Simulation summary

compound & space group & system & functional & remark & result & observed \\
\hline
Li2 Mn1 O4 Si1 & Fmm2, No. 42 & +1% biaxial strain in the (100) plane & PBE & - & magnetization M 0.00 Bohr magnetons per atom & - \\
Al1 B1 N1 P1 & P3m1, No. 156 & at 5 GPa & PET-OMAD-S+D3(BJ) (machine-learned potential) & - & stiffness matrix element C44 64.67 GPa & - \\
half-Heusler MnPdSb & F-43m & spins ferromagnetic & LDA & - & N(E) within ~0.4 eV of E_F 0.281 states/eV per atom; degree of spin polarisation around E_F 61.45 %; maximum atom-resolved spin moment 3.640 Bohr magnetons & MnPdSb (F-43m): ordered moment 3.95 μB (for Mn, XMCD sum rules) \\
Hf1 Se2 Sn1 Te2 & - & 2D form & PBE & - & N(E) within ~0.2 eV of E_F 0.249 states/eV per atom & - \\
Ba2 Ca1 Mo1 O6 & Fm-3m, No. 225 & - & PBEsol & - & theoretical bandgap energy 2.10 eV & - \\
Ba1 F4 Sr1 & P4/mmm, No. 123 & - & r²SCAN+D3(BJ) & - & theoretical lowest direct band-gap energy E_dir 7.146 eV & - \\
Fe4Co & R-3m & -1.2% biaxial strain in the (0001) plane & EAM (force field) & - & energy difference ΔE with respect to the unstrained lattice 2.919 meV atom⁻¹; avg. in-plane stress (+ = tension) -3.550 GPa & - \\
VO2(R) & - & -3.6% uniaxial strain along [001] & LDA & - & N(E) within ~0.2 eV of E_F 0.791 states/eV per atom; maximum atom-resolved spin moment 0.002 Bohr magnetons & - \\
Zr4Al2SbP & Pm & +1.5% biaxial strain in the (001) plane & MACE-MPA-0 (machine-learned potential) & - & energy difference ΔE with respect to the unstrained lattice 4.875 meV atom⁻¹; avg. in-plane stress (+ = tension) 2.634 GPa & - \\
Ge1 O8 Si2 Sn1 & P321, No. 150 & P321 order with 100% unlike pairs & MACE-MPA-0 (machine-learned potential) & - & E_form -2.29 eV atom⁻¹ & - \\
As1 Ga1 In2 N2 & Imm2, No. 44 & - & PBE+D3(BJ) & doubtful & Hill shear modulus 46.30 GPa; aggregate Young's modulus Y (VRH) 120.6 GPa; Poisson's ratio (Voigt–Reuss–Hill average) 0.303; empirically estimated Vickers hardness 6.992 GPa; longitudinal acoustic velocity (polycrystalline average) 5.125 km/s; polycrystalline transverse sound velocity 2.727 km/s & - \\
B1 C3 Mo6 & Amm2, No. 38 & - & r2SCAN & - & N(E) within ~0.2 eV of E_F 0.540 states/eV per atom & - \\
Cs2AgBiCl6 double perovskite & Fm-3m, No. 225 & - & PBE & - & E_form -1.39 eV atom⁻¹ & - \\
S4 Se2 W3 & - & 2D form & PBE & doubtful & E_vac − E_VBM 5.76 eV & - \\
LaTaO2S2 & R-3m & on the lattice of ErTaO2S2 & PBEsol & - & theoretical bandgap energy 0.21 eV & - \\
In2PAs & Cm & +1% uniaxial strain along [100] & PBE & - & longest P–X distance (X = first-shell neighbor) 2.618 angstrom; mean lateral strain ε_lat -0.260 % & - \\